[DFT-HSE06] Pd4CoCu3O8 (R-3m): net magnetization = 0.39 Bohr magnetons per atom
[DFT-r2SCAN] Ba2 Co1 O6 Os1 (Fm-3m, No. 225) (remark: not the ground state; doubtful: the cell isn't fully relaxed): D(E) averaged from about 0.2 eV below to about 0.2 eV above EF = 0.930 states/eV per atom, spin polarization around the Fermi energy = 9.52 %, maximum local spin moment = 2.742 μ_B
[DFT-PBEsol] Hf1 O8 Ta1 Ti2 (C2/m, No. 12): atomic volume = 11.3 A^3/atom
[DFT-HSE06] Au2 Ge1 Mg1 S4 (Pmn2_1, No. 31): theoretical band gap = 2.26 eV
[DFT (LDA)] C7H5P (Pc, No. 7), -0.5% axial strain in the [010] direction (remark: doubtful: the cell may not be fully relaxed): theoretical band gap = 2.97 eV
[DFT-PBEsol] Al5 Cu1 Ti4 (P4/mmm, No. 123): enthalpy of formation = -0.39 eV/atom
[vdW-DF2] Au1 Pt4 Zn3 (I4/mmm, No. 139): D(E) averaged from about 0.2 eV below to about 0.2 eV above EF = 0.287 states/eV per atom
[PBE0] ordered SrTe0.75S0.25 (Pm-3m, No. 221), uniaxial [001] strain of +2%, laterally clamped: theoretical direct gap Eg,dir = 3.505 eV
[PET-OMat-S (machine-learned potential)] tetragonal InTe: atomic volume = 33.8 A^3/atom [lab value: InTe (Fm-3m): volume = 29.22 Å³/atom (diffraction)]
[PET-OMAD-S (machine-learned potential)] Ge2 Hf3 (P4/mbm, No. 127), under biaxial strain of -3.6% in the (001) plane: energy difference ΔE with respect to the unstrained lattice = 33.82 meV/atom, ⟨σ∥⟩ (tension positive) = -7.972 GPa
[DFT-PBEsol] Hf1 In1 Pd2 (P4/mmm, No. 123): Debye temperature ΘD from the average sound velocity = 231.2 K [lab value: Hf1 In1 Pd2 (Heusler, Fm-3m): Debye temperature = 243 K (ceramic, calorimetric, specific heat)]
[PET-OMAD-S (machine-learned potential)] Ca1 Cu2 In2 S5 (P1, No. 1): enthalpy of formation = -0.75 eV/atom
[r2SCAN+rVV10] orthorhombic CrB, under +3% shear between [001] and [100]: D(E) averaged from about 0.2 eV below to about 0.2 eV above EF = 0.599 states/eV per atom, mean carrier speed at the Fermi energy = 3.636 10⁵ m/s, energy difference ΔE with respect to the unstrained lattice = 6.990 meV/atom, shearing stress (τ) = 9.133 GPa
[DFT-r2SCAN] As2 Fe1 Pd1 Sr1 (F222, No. 22): enthalpy of formation = -0.72 eV/atom
[DFT (LDA)] Cs2 Mg1 Sn1 Te4 (I-42m, No. 121): theoretical band gap = 0.94 eV
[MS2] Al1 Nb1 O6 Pb2 (Fm-3m, No. 225): electron effective mass m* = 0.59 m_0
[DFT-PBEsol] Al1 Au2 Ga1 Sr1 (I-4m2, No. 119): softest optical mode frequency at q = 0 (negative if unstable) = 61.42 cm-1
[BLYP] La1 O3 (Cmcm, No. 63): D(E) averaged from about 0.2 eV below to about 0.2 eV above EF = 0.223 states/eV per atom
[DFT-PBEsol] Br1 Cr1 Se1 (C2/m, No. 12), UUD spin structure: theoretical band gap = 0.86 eV
[PBEsol+DMFT] Mn3 Sn1 (Pm-3n, No. 223), at the lattice parameters of V3Sn: largest long-lived d-shell local moment in the paramagnetic state = 3.055 μ_B, largest instantaneous d-shell magnetic moment = 3.337 μ_B
[DFT-r2SCAN] Cs1 H4 Mg1 Rb1 (Cmcm, No. 63): polycrystalline transverse sound velocity = 1.990 km s⁻¹, Debye temperature ΘD from the average sound velocity = 247.8 K
[DFT-HSE06] P1 Sb2 Y3 (P-3m1, No. 164), under biaxial strain of +0.75% in the (0001) plane: theoretical band gap = 0.00 eV
[PET-OMAD-S+D3(BJ) (machine-learned potential)] AlGeS3 (P-31m), on the lattice of InGeS3 (remark: doubtful: a control may not isolate what it is meant to, or may not be quite as described): Voigt–Reuss–Hill shear modulus = 16.26 GPa, VRH Young's modulus = 39.97 GPa, c11 = 110.2 GPa, c12 = 25.27 GPa, c13 = 2.77 GPa, c33 = 19.02 GPa
[MACE-MPA-0 (machine-learned potential)] AgAl2Se4 (P-42m), on the lattice of AgAl2Te4: bulk elastic modulus = 17 GPa